Calculated properties

| compound | symmetry | case | theory | remark | computed minimum direct energy gap [eV] | expt. |
|---|---|---|---|---|---|---|
| GaYP2 | P3m1 | - | PBE0 | - | 2.243 | - |
| Sn3SiO8 | Cmmm | under biaxial strain of +3% in the (100) plane, other dimensions fixed | DFT (PBE) | - | 0.490 | - |
| GaBNP | P3m1 | under an applied pressure of 5 GPa | DFT (PBE) | - | 0.541 | - |
| HfZr2S6 | - | 2D form | DFT (PBEsol) | - | 1.159 | - |
| Bi5SbSe4Te5 | Cm | under biaxial strain of +2.4% in the (001) plane, other dimensions fixed | PBE+D3(BJ) | - | 0.161 | - |
| HfF2I2 | Cmmm | +1.6% [100] uniaxial strain, lateral dimensions fixed | PBE+D3(BJ) | - | 1.630 | - |
| 3R-tungsten(IV) sulfide | R3m | -4.5% (0001) biaxial strain | PBE0@PBE | - | 3.401 | unstrained WS2 (3R, R3m): smallest direct gap = 2.06 eV (77 K, A exciton transition energy, exciton binding not added) |
| CsCu2Cl3 | Cmcm | +4.5% biaxial strain in the (001) plane | DFT (PBEsol) | - | 1.913 | CsCu2Cl3 (Cmcm): optical gap = 4.33 eV (film, 90 K, optical absorption) |
| hexagonal boron nitride | - | under biaxial strain of +1.5% in the (0001) plane, other dimensions fixed | HSE06@PBE | - | 4.704 | BN (hexagonal (layered), P63/mmc): smallest direct gap = 6.42 eV (film, 300 K, photocurrent excitation spectroscopy) |
| PbSi5N8 | Pm | - | HSE06@PBE | - | 3.026 | - |
| KMgBi | P4/nmm | - | DFT (r2SCAN) | - | 0.968 | band gap = 0.02 eV (single crystal, 5.2 K, scanning tunnelling spectroscopy) |
| GaB4P5 | Cm | +2.4% (001) biaxial strain | PBE+D3(BJ) | - | 0.761 | - |
| WMoS4 | P-6m2 | - | B3LYP | - | 2.464 | WMoS4 (alloy, P63/mmc): smallest direct gap = 1.85 eV (photoluminescence) |
| InAl2As3 | P3m1 | lattice fixed to that of GaAl2As3 | DFT (PBEsol) | - | 1.219 | - |
| calcite-type AlBO3 | R-3c | -3% biaxial strain in the (0001) plane | RPBE | - | 6.152 | - |
| palladium thiophosphate (Pd3P2S8) | P-3m1 | - | HSE06@PBE | - | 2.732 | - |
| SrCd3F8 | Pm-3m | under an applied pressure of 8 GPa | DFT (r2SCAN) | - | 4.551 | - |
| Y3AlO6 | Cm | +2.4% biaxial strain in the (001) plane | HSE06@PBE | - | 5.453 | - |
| NiPSe3 | R3 | -0.75% biaxial strain in the (0001) plane | TASK | - | 1.335 | unstrained NiPSe3 (C2/m): optical gap = 1.2 eV |
| Ca3BN2Br3 | R32 | +1% biaxial strain in the (0001) plane | DFT (r2SCAN) | - | 3.781 | - |
| yttrium orthoborate (YBO3) | Pm-3m | - | SCAN | - | 4.085 | - |
| Ga6P5As | Pmm2 | +0.8% (100) biaxial strain | HSE06@PBE | - | 1.919 | - |
| B20 ruthenium monosilicide | - | - | GW (G₀W₀@PBEsol) | doubtful: the step to a band edge, which was taken from another method's bands, may not hold here | 0.396 | band gap = 0.31 eV (activated resistivity) |
| CuAu-I-type Ga2SbAs | - | - | DFT (r2SCAN) | - | 0.246 | GaAs0.5Sb0.5 (alloy, F-43m): band gap = 0.81 eV |
| willemite-II Si3N4 | I-43d | -1% uniaxial strain along [001] | DFT (PBE) | - | 4.217 | unstrained Si3N4 (cubic spinel, Fd-3m): band gap = 4.8 eV (powder, soft X-ray absorption and emission spectroscopy) |
| Hf2SnSiO8 | I-4m2 | - | PBE0@PBE | - | 6.137 | - |
| MgZnS2 | R-3m | - | HSE06@PBE | - | 2.498 | - |
| RbCuSe | F-43m | - | SCAN | doubtful: the gap is so narrow that the bands may be crossed or inverted | 0.085 | - |
| Al2TaNbO8 | Pnc2 | - | DFT (r2SCAN) | - | 3.447 | - |
| LiC | Immm | under biaxial strain of +4.5% in the (001) plane, other dimensions fixed | HSE06@PBE | - | 4.894 | - |
| LiCuBr2 | P-4m2 | +1.5% (001) biaxial strain | GW (G₀W₀@PBE) | - | 3.085 | - |
| Mg3CdZn2O6 | P3m1 | +1% uniaxial deformation along [11-20] | DFT (PBE) | - | 0.590 | - |